compound, symmetry, system, theory, remark, result, lab value
hcp aluminium, -, -, LDA, -, V/N 16.0 A^3/atom, Al (Fm-3m): volume 16.41 Å³/atom (diffraction)
zinc(II) oxide, "P4₂/mnm, tetragonal", -, HSE06@PBE, -, calculated min. direct gap 2.554 eV, "ZnO (adamantine, P63mc): band gap 3.3 eV (300 K)"
ordered Mg₀.₆Zn₀.₄S, "Immm, orthorhombic", -2% uniaxial strain along [010], mBJ, -, calculated min. direct gap 2.625 eV, -
ordered Sn₀.₅Ge₂.₅N₄, "Pm, monoclinic", -, PET-OMat-S (machine-learned potential), -, "VRH shear modulus G 68.56 GPa; Hill Young's modulus E_H 177.6 GPa; VRH Poisson's ratio 0.295; empirical-model Hv 10.35 GPa; v_L (polycrystal) 6.699 km s⁻¹; speed of sound (shear waves, polycrystal) 3.611 km s⁻¹", -
B3 aluminium phosphide, -, +3% uniaxial strain along [001], GFN1-xTB (tight binding), -, "E_strain 4.133 meV atom⁻¹; σ (uniaxial, tension positive) 2.096 GPa", -
cubic perovskite BZO, -, at 6 GPa, r²SCAN+rVV10, -, calculated bandgap energy 3.71 eV, "BaZrO3 (perovskite, Pm-3m) at ambient pressure: band gap 5.0 eV (powder, optical spectroscopy)"
Re₂Zn, "I4/mmm, tetragonal", -, PET-OMAD-S (machine-learned potential), -, lowest optical phonon frequency at Γ (imaginary shown as negative) 180.2 cm⁻¹, -
HfTi2W3N6, P3m1, -1% biaxial strain in the (0001) plane, PBEsol, -, V/N 9.9 A^3/atom, -
ordered Sc₀.₅Al₀.₅N, "P3m1, trigonal", at 20 GPa, r2SCAN, -, V/N 10.7 A^3/atom, -
In2AlP2As, P3m1, at 1 GPa, PBE, -, lowest optical phonon frequency at Γ (imaginary shown as negative) 50.12 cm⁻¹, -
RbFePBr, "Cc, monoclinic", +1% uniaxial strain along [001], LDA, doubtful, DOS near E_F (about ±0.2 eV) 0.645 states/eV per atom, -
Co2NiSi6, I4/mmm, -, GFN1-xTB (tight binding), -, lowest optical phonon frequency at Γ (imaginary shown as negative) 46.40 cm⁻¹, -
Pb₃Hg₂S₃Se₂, "R3m, rhombohedral", -, PET-OMat-S (machine-learned potential), -, E_form -0.30 eV/atom, -
AgAu₂N, "P4/mmm, tetragonal", -0.5% biaxial strain in the (001) plane, HSE06+D3(BJ), -, calculated min. direct gap 1.035 eV, -
In₆As₅Sb, "P3m1, trigonal", -, r2SCAN, doubtful: it includes the strain energy of another functional's geometry, E_form -0.35 eV/atom, -
Mn₇FeNi₈, "Fmmm, orthorhombic", +0.5% uniaxial strain along [100], PBE, -, largest Ni–ligand distance in the first coordination shell 3.072 angstrom; average Poisson strain -0.233 %, -